CoIn₂(010) slab (Fddd), 9.4 Å film by r2SCAN → magnetic moment 0.4 Bohr magnetons per atom
B₂FeMn₂ (P4/mbm) by r2SCAN → magnetic moment 1.2 Bohr magnetons per atom
Al₅GaMn₄ (C2/m) by TASK → magnetic moment 1.3 Bohr magnetons per atom
BrCsFeI₂ (C2/m) by PBEsol → magnetic moment 0.8 Bohr magnetons per atom
CoFeMnV(110) slab (F-43m), 4.0 Å film by PBEsol (remark: doubtful) → magnetic moment 1.1 Bohr magnetons per atom
O₈TaTiZr₂ (C222) by optPBE-vdW → magnetic moment 0.1 Bohr magnetons per atom
FeB₄ (iron tetraboride) (P6₃/mmc), (10-10) surface plane, 9.9 Å film by PBEsol → magnetic moment 0.1 Bohr magnetons per atom
AlY₂Zn₂, (100) film, about 10 Å thick (on the ordered crystal's own axes), with Gd for the outermost Y by HSE12s → magnetic moment 1.1 Bohr magnetons per atom
Co₂Ga₂Sr, (100) film, about 10 Å thick, with Sn for the outermost Ga by PBEsol → magnetic moment 0.1 Bohr magnetons per atom
IOPu (P4/nmm) by r2SCAN → magnetic moment 1.7 Bohr magnetons per atom
NaFeGe2O6 (C2/c), (001) surface, 10.5 Å film by r²SCAN+rVV10 (remark: not the ground state) → magnetic moment 0.5 Bohr magnetons per atom
Co₄NiPd(11-20) slab (P-6m2), 3.8 Å film by BEEF-vdW → magnetic moment 1.4 Bohr magnetons per atom
NiSb₂U(101) slab (P4/nmm), 7.7 Å film by PBEsol → magnetic moment 0.5 Bohr magnetons per atom
Co₃Fe₄Ni₂Pt(010) slab (Amm2), 7.2 Å film by HSE06 → magnetic moment 2.0 Bohr magnetons per atom
wolframite-type FeMoO4 (P2/c), (110) surface, 3.6 Å film by r2SCAN → magnetic moment 0.7 Bohr magnetons per atom
N₂SbU₂(11-20) slab (P-3m1), 5.7 Å film by rev-vdW-DF2+SOC (remark: doubtful: the cells may be in different spin or electronic states, so their differences needn't come from the stated change) → magnetic moment 0.4 Bohr magnetons per atom
Mn2Co4AlSn (C2/m) by LDA → magnetic moment 1.1 Bohr magnetons per atom
Ge₂Mn₂Zr, (100) film, about 8 Å thick (on the ordered crystal's own axes), with Ni for the outermost Mn by HSE06 → magnetic moment 0.7 Bohr magnetons per atom
Co₂Se₃Ti (P2₁/m), sheet, 1 layer by HSE06 → magnetic moment 0.7 Bohr magnetons per atom
UNi2P2 (I4/mmm) by PBEsol+SOC → magnetic moment 0.2 Bohr magnetons per atom
CoFe₄Pt₃(100) slab (I4/mmm), 5.6 Å film by PBEsol → magnetic moment 1.8 Bohr magnetons per atom
Al₂FeMn(100) slab (I-4m2), 5.4 Å film by HISS → magnetic moment 1.6 Bohr magnetons per atom
Co2PdNi6 (C2/m), (001) surface, 21.3 Å film by HSE06 → magnetic moment 1.0 Bohr magnetons per atom
Co₃La₂Ru(10-10) slab (P6₃/mmc), 4.4 Å film by r2SCAN → magnetic moment 0.9 Bohr magnetons per atom
CoCu₅Ni₂(11-20) slab (R3m), 3.7 Å film by r2SCAN → magnetic moment 0.4 Bohr magnetons per atom
NbTaTe₈VW (Cm) by rVV10 → magnetic moment 0.1 Bohr magnetons per atom
GeLaMn₂Si(100) slab (I4mm), 6.0 Å film by r2SCAN → magnetic moment 1.6 Bohr magnetons per atom
La2Ni7 (R-3m) by r²SCAN+rVV10 → magnetic moment 0.1 Bohr magnetons per atom [experiment: La2Ni7 (P63/mmc): saturation moment per atom = 0.06778 μB (polycrystal, in a saturating field, 5 K, magnetisation to 9 T)]
GeNi₅(010) slab (Cmmm), 5.2 Å film by PBEsol+SOC → magnetic moment 0.2 Bohr magnetons per atom
orthorhombic perovskite neodymium scandate(100) slab, 5.7 Å film by PBEsol → magnetic moment 0.6 Bohr magnetons per atom
AuCoF₆ (P-1) by TASK → magnetic moment 0.5 Bohr magnetons per atom
MoSe₆VW (Cm) by BEEF-vdW → magnetic moment 0.1 Bohr magnetons per atom